Calculated properties

Task: estimate the r2SCANh result for As1 Cs1 Li2 (R$\bar{3}$m).
Answer: calculated least direct gap 1.27 eV, density 3.36 g/cm³ and energy above competing phases -15 meV/atom

Task: estimate the DFT-r2SCAN result for Ba1 Nb1 S3 (P6$_3$/mmc).
Answer: volume 24 Å³/atom

Task: estimate the DFT-r2SCAN result for Cs1 Cu1 F5 (Immm).
Answer: energy of formation -1.9 eV/atom

Task: estimate the r2SCAN+D4 result for C2 F2 N2 S1 (P2$_1$/m).
Answer: volume 17 Å³/atom

Q: What does DFT-r2SCAN give for C2 Na2 Ni1 (P$\bar{3}$m1)?
A: The density is 2.56 g/cm³, the energy above competing phases is 75 meV/atom and the cohesive energy is 4.33 eV/atom.

Q: What does DFT-HSE06 give for zinc arsenide (P$\bar{4}$m2)?
A: The energy of formation is -0.2 eV/atom.
Measurements on Zn3As2 (I41/acd) find a formation enthalpy of -136.4 kJ/mol (emf of a molten-salt cell).

Q: What does DFT-r2SCAN give for Al1 Mg1 P1 S1 (Pca2$_1$)?
A: The volume is 22 Å³/atom.

Q: What does AFQMC on cohesion (with the RPA's size correction) give for Ca1 Cu2 Mg1 N2 (P$\bar{4}$m2)?
A: The cohesive energy by AFQMC is 3.82 eV per atom and the share of the cohesive energy that comes from correlation is 57 %.

Q: What does DFT-r2SCAN give for B2 O6 Rb1 Ta1 (R$\bar{3}$m)?
A: The energy of formation is -2.8 eV/atom.

Q: What does r2SCAN+rVV10 give for PdCl2 (P21/c)?
A: The energy of formation is -0.7 eV/atom.
Measurements on PdCl2 (phase not stated) find a formation enthalpy of -173.18 kJ/mol (298 K).

Q: What does DFT-PBE give for Ce1 Co4 Sc1 (F$\bar{4}$3m)?
A: The energy of formation is -0.2 eV/atom.

Q: What does DFT-PBE give for Ce2 Sb3 Y3 (P4/mmm)?
A: The largest atomic moment is 0.42 μB, the magnetisation is 0.00 T, the size of the spin polarisation at Fermi level is 0.0 % and the lead of parallel spins over the best other order is -1 meV per magnetic atom.